Computed values

According to LDA, Na3OCl (space group Pm-3m) (-2% biaxial strain in the (001) plane) has a static dielectric constant of 13.4.
At the MACE-MPA-0+D3(BJ) (machine-learned potential) level, Cu2Li7N3 (space group R-3m, No. 166) shows an elastic constant C44 of 20.22 GPa.
At the LDA level, Al2GaN3 (space group P-3m1, No. 164) (+1.2% biaxial strain in the (0001) plane) shows a calculated band gap of 1.71 eV. Measurements on Al2GaN3 (alloy, P63mc) find a band gap of 4.87 eV (film, optical transmittance and reflectance).
According to PBEsol, Sn2PbC3 (space group P3m1, No. 156) (remark: doubtful) has a shear modulus (Hill average) of 75.39 GPa, a Young's modulus (Hill average) of 186.1 GPa, an elastic constant C11 of 235.8 GPa, an elastic constant C12 of 71.36 GPa, an elastic constant C13 of 46.21 GPa and an elastic constant C33 of 252.1 GPa.
According to PBE, SnPb (space group R-3m, No. 166) (+1.5% biaxial strain in the (10-10) plane) has a strain normal to the (10-10) plane of -2.350 %.
According to PBEsol, Ga6AlSb7 (space group Imm2) (at 6 GPa) has a calculated band gap of 0.59 eV.
According to PET-OMat-S (machine-learned potential), HgPSe2 (space group R-3m) has a volume of 22.2 Å³ per atom.
According to PBE, Mn2OS (space group P2_1/m, No. 11) (-2.4% biaxial strain in the (100) plane, other dimensions held) has a net magnetic moment of 0.00 μB per atom.